Computed values

- cubic Ir2La in Fd-3m, no. 227: LAK average volume per atom 19.8 A^3/atom; vs experiment: volume 18.92 Å³/atom (diffraction)
- Y5Pb3 in P63/mcm: rev-vdW-DF2 average volume per atom 28.9 A^3/atom
- NaCl-type InTe: BEEF-vdW average volume per atom 32.3 A^3/atom; vs experiment: volume 29.22 Å³/atom (diffraction)
- orthorhombic GaY in Cmcm, no. 63: BLYP average volume per atom 25.0 A^3/atom; vs experiment: volume 23.79 Å³/atom (diffraction)
- spherocobaltite (CoCO3): vdW-DF3-opt2 average volume per atom 9.2 A^3/atom; vs experiment: volume 9.37 Å³/atom (diffraction)
- ZrGeO4 in I41/a: revPBE average volume per atom 10.9 A^3/atom; vs experiment: volume 10.41 Å³/atom (diffraction)
- monoclinic Ba2RbP5O15 in Pc, no. 7: optB88-vdW average volume per atom 15.1 A^3/atom; vs experiment: volume 14.94 Å³/atom (173 K, diffraction)
- InHf2C MAX phase: AM05 average volume per atom 17.2 A^3/atom
- D022 VPt3 in I4/mmm: PET-OMATPES (a learned potential that was trained on r2SCAN), at its own relaxed structure and not DFT's average volume per atom 14.8 A^3/atom; vs experiment: volume 14.58 Å³/atom (diffraction)
- zinc blende CuCl in F-43m, no. 216: vdW-DF-cx average volume per atom 18.9 A^3/atom; vs experiment: volume 19.90 Å³/atom (diffraction)
- MAX-phase V2GeC: r2SCAN+rVV10 average volume per atom 11.6 A^3/atom
- Cs3Sb2I9 in P-3m1: r2SCAN0 average volume per atom 47.1 A^3/atom; vs experiment: volume 45.73 Å³/atom (diffraction)
- Bi3(TeO6)(BO3) in P63: LDA average volume per atom 13.4 A^3/atom; vs experiment: volume 13.97 Å³/atom (293 K, diffraction)
- spinel Ga2ZnO4: optB86b-vdW average volume per atom 10.6 A^3/atom
- tetragonal Zn3As2 in P4_2/nmc, no. 137: r2SCAN-L average volume per atom 20.6 A^3/atom; vs experiment: volume 20.33 Å³/atom (diffraction)
- NiAs-type MnAs: r2SCAN+D3 average volume per atom 17.0 A^3/atom; vs experiment: MnAs (Pnma): volume 16.73 Å³/atom (diffraction)
- CuSe3Br in Pmna: HSE average volume per atom 27.0 A^3/atom; vs experiment: volume 24.80 Å³/atom (diffraction)
- B2 AuY: MS2 average volume per atom 22.8 A^3/atom; vs experiment: volume 22.54 Å³/atom (diffraction)
- T′-CuNd2O4: LAK average volume per atom 14.1 A^3/atom; vs experiment: volume 13.45 Å³/atom (20 K, diffraction)
- cubic Pd3Lu in Pm-3m, no. 221: vdW-DF-cx average volume per atom 16.3 A^3/atom; vs experiment: volume 16.35 Å³/atom (diffraction)
- α-ZrSi in Pnma, no. 62: PBE+D3 average volume per atom 17.2 A^3/atom; vs experiment: volume 17.41 Å³/atom (diffraction)
- tetragonal CsAuI3 perovskite in I4/mmm: r²SCAN average volume per atom 42.7 A^3/atom; vs experiment: volume 41.49 Å³/atom (297 K, diffraction)
- A15 Nb3Pb in Pm-3n: OFR2 average volume per atom 18.9 A^3/atom; vs experiment: volume 18.96 Å³/atom (diffraction)
- Zn2Mo3O8 in P63mc: optB86b-vdW average volume per atom 11.1 A^3/atom; vs experiment: volume 11.03 Å³/atom (293 K, diffraction)
- orthorhombic Tl2SeO4 in Pnma, no. 62: vdW-DF3-opt2 average volume per atom 18.6 A^3/atom; vs experiment: volume 18.84 Å³/atom (291 K, diffraction)
- monoclinic Mo3K2O10 in C2/c, no. 15: PBE0 average volume per atom 17.1 A^3/atom; vs experiment: volume 16.02 Å³/atom (diffraction)
- rhombohedral Al2Li3 in R-3m, no. 166: vdW-DF-cx average volume per atom 16.3 A^3/atom
- cubic In3Ce in Pm-3m, no. 221: HSE06+D3 average volume per atom 24.7 A^3/atom; vs experiment: volume 25.80 Å³/atom (diffraction)
- C15 Co2Zr in Fd-3m, no. 227: HSE average volume per atom 15.3 A^3/atom; vs experiment: volume 13.89 Å³/atom (diffraction)
- CaC2-type KO2: r2SCAN+D3 average volume per atom 16.4 A^3/atom; vs experiment: volume 18.16 Å³/atom (diffraction)
- scheelite-type NaIO4: r2SCAN+D3 average volume per atom 13.6 A^3/atom; vs experiment: volume 14.18 Å³/atom (diffraction)
- AlNb4C3 MAX phase: r2SCAN+D3 average volume per atom 12.8 A^3/atom